Simulation summary

crystal & space group & theory & atomic volume [A^3/atom] & observed \\
\hline
TlBiF8 & P1 & r2SCAN+rVV10 & 17 & - \\
indium oxide chloride & Pmmn, No. 59 & HSE06+D3 & 19 & - \\
Ce4B2C3N & Amm2 & r2SCAN+rVV10 & 15 & - \\
CeAlSi2 & P-3m1 & r2SCAN meta-GGA & 21 & - \\
PdCuZn2 & Fm-3m & r2SCAN meta-GGA & 13 & - \\
Nd4CdS5F4 & P4/nmm & r2SCAN meta-GGA & 18 & - \\
AsLi$_2$Na & P6$_3$/mmc, No. 194 & r2SCAN meta-GGA & 20 & - \\
PaON & Pnma & r2SCAN meta-GGA & 13 & - \\
KY2CuTe4 & P2/m & r2SCAN meta-GGA & 32 & - \\
Be$_{15}$CaS$_{16}$ & I$\bar{4}$3m, No. 217 & r2SCAN meta-GGA & 15 & - \\
gamma-VH2 & Fm-3m & r2SCAN+rVV10 & 6 & volume = 6.49 Å³/atom (diffraction) \\
BaN$_3$Th$_2$ & P$\bar{3}$m1, No. 164 & r2SCAN meta-GGA & 19 & - \\